DFT results

| Formula | Space group | Case | experiment | Functional | Remark | Result |
|---|---|---|---|---|---|---|
| HfSnSi₂O₈ | I4̄m2 | - | - | vdW-DF2 | - | volume 11.6 Å³/atom |
| Sr6SnSiNF | F-43m | - | - | HSE | - | effective mass of electrons 0.08 m_e |
| Na₂SeCl₂Br₄ | I4/m | - | - | MACE-MPA-0+D3(BJ) (machine-learned potential) | without LO-TO splitting | highest-frequency Γ mode without LO–TO splitting 261 cm^-1 |
| Ga₂ScB₃N₆ | P6̄2m | - | - | M06 | - | calculated minimum direct band gap 3.597 eV |
| Mg2HgZnS4 | Cm | - | - | DD-RSH-CAM | - | E_onset (α = 10 μm⁻¹) 3.683 eV; R at 589 nm 14.88 %; optical constant n at 589 nm 2.256; imaginary part of the refractive index at 589 nm 0.000; optical constant n at 193 nm 2.502; imaginary part of the refractive index at 193 nm 0.528 |
| Mn-Ir-Pd-Ni compound Mn₄IrPdNi₂ | Cmmm | at 10 GPa | - | GGA-PBEsol | - | density of states N(E) averaged over approximately EF ± 0.2 eV 1.345 states/eV per atom; near-EF spin polarization 14.08 %; maximum atom-resolved spin moment 1.119 μB |
| niobium selenide (NbSe) | Cmcm | on the lattice of VSe | - | r²SCAN | - | density of states N(E) averaged over approximately EF ± 0.4 eV 1.012 states/eV per atom |
| Ga2TeS | P4/mmm | at 2 GPa | - | PET-OMAD-S (machine-learned potential) | - | volume 20.6 Å³/atom |
| calcium titanate-type MgAl₂O₄ | - | +1.2% biaxial strain in the (001) plane | unstrained MgAl2O4 (Fd-3m): volume = 9.42 Å³/atom (diffraction) | r²SCAN | - | volume 8.6 Å³/atom |
| Li₅AsO₅ | C2/m | - | - | MACE-MPA-0 (machine-learned potential) | - | volume 9.2 Å³/atom |
| Ba₃Be₃As₂PH₃ | R3 | +2.4% biaxial strain in the (10-10) plane, other dimensions held | - | HSE | - | calculated VBM–CBM gap 2.10 eV |
| C₁₄H₄S₁₂ | P1̄ | at 2 GPa | C14H4S12 (P-1) at ambient pressure: volume = 15.67 Å³/atom (292 K, diffraction) | rVV10 | - | volume 13.8 Å³/atom |
| C₂₀H₁₆Br₄FeS₈Se₈ | P1̄ | -1.6% biaxial strain in the (010) plane | - | r2SCAN+D3(BJ) | - | d_max from Fe to its first coordination shell 2.380 Å; εzz (z normal to the (010) plane) 1.769 % |
| sodium titanium selenide (NaTiSe₂) | C2/c | - | - | PET-OMat-S (machine-learned potential) | without LO-TO splitting | highest-frequency Γ mode without LO–TO splitting 312 cm^-1 |
| yttrium cobalt chromium oxide (Y₂CoCrO₆) | R3̄ | - | - | PBEsol+SOC | - | magnetic moment 0.30 μB/atom |
| Co-Cu compound CoCu₂ | P3̄m1 | -1.5% biaxial strain in the (0001) plane | - | r²SCAN | - | magnetic moment 0.58 μB/atom |